[GGA-PBE] Pt in Fm-3m, -2.4% uniaxial strain along [110]: mean density of states in a window of roughly ±0.2 eV centred on E_F = 1.735 states/eV per atom, average v_F = 4.384 10⁵ m/s, direction-averaged Drude plasma frequency = 8.967 eV, ρ_0λ averaged over transport directions = 3.517 10⁻¹⁶ Ω m² [measured: unstrained Pt (Fm-3m): plasma energy 6.6 eV (300 K, infrared Drude fit)]
[PET-OMat-S (machine-learned potential)] tetragonal InAl2NAs2 in I-4m2, #119, -1% equibiaxial strain in (001): strain energy = 1.290 meV atom⁻¹, mean in-plane stress σ_∥ (positive = tensile) = -1.053 GPa
[DFT-LDA] B2 YIr: mean density of states in a window of roughly ±0.4 eV centred on E_F = 0.397 states/eV per atom
[EAM (force field)] trigonal TiMo2 in P-3m1, #164: lowest zone-center optical phonon frequency (negative if imaginary) = 149.9 1/cm
[MACE-MPA-0 (machine-learned potential)] rhombohedral Hf2CB in R-3m, #166: bulk elastic modulus = 208 GPa
[GW (G0W0@PBEsol)] cubic SrF2 in Fm-3m, +1.5% biaxial strain in the (110) plane, other dimensions held: calculated minimum direct energy gap = 10.20 eV
[GGA-PBEsol] tetragonal ordered In0.5Ga0.5N in P-4m2, #115 (remark: doubtful: the gap is so narrow that the bands may be inverted): electron band mass = 0.05 mₑ
[r²SCAN] trigonal CaZn2Sb2 in P-3m1, #164, +2% equibiaxial strain in (0001): a-axis length = 4.530 Å, lattice parameter c = 7.360 Å, theoretical density = 5.261 g cm⁻³, average nearest-neighbour interatomic distance = 2.828 Å, distance from zinc to the closest atom in its first coordination shell = 2.726 Å, maximum first-shell Zn–neighbour separation r_max = 2.775 Å [measured: unstrained CaZn2Sb2 (trigonal CaAl2Si2 type, P-3m1): a = 4.434, c = 7.449 Å (173 K, single crystal x-ray diffraction)]
[revPBE] hcp silver in P6_3/mmc, #194, +1% uniaxial deformation along [1-100]: atomic volume = 18 Å^3/atom [measured: unstrained Ag (P63/mmc): volume 17.81 Å³/atom (diffraction)]
[rigid-ion Morse (force field)] rhombohedral barium titanate, +3% axial strain along [0001] at fixed cross-section (remark: doubtful): strain energy = 11.51 meV atom⁻¹, uniaxial stress (tension positive) = 9.348 GPa
[GGA-PBEsol] trigonal TiMoGe in P3m1, #156: calculated band gap = 0.0 eV
[GGA-PBEsol] WVGeSi3 in P4mm (remark: without LO-TO splitting): ω_max(Γ) = 400 1/cm
[PBEsol+D3(BJ)] rock-salt strontium oxide in Fm-3m, #225, -1% equibiaxial strain in (111): calculated minimum direct energy gap = 3.197 eV [measured: unstrained SrO (NaCl type, Fm-3m): smallest direct gap 5.79 eV (single crystal, 2 K, direct gap at X point)]
[DFT-LDA] tetragonal TiCoCu2 in P4mm, #99: average v_F = 2.964 10⁵ m/s
[rSCAN] trigonal YScN2 in P3m1, #156 (remark: doubtful: it includes the strain energy of another functional's geometry): formation energy from the elements = -1.9 eV/atom
[r2SCAN+D3(BJ)] trigonal CaBe2P2 in P-3m1, #164: hole conductivity effective mass (directional harmonic mean) = 0.276 mₑ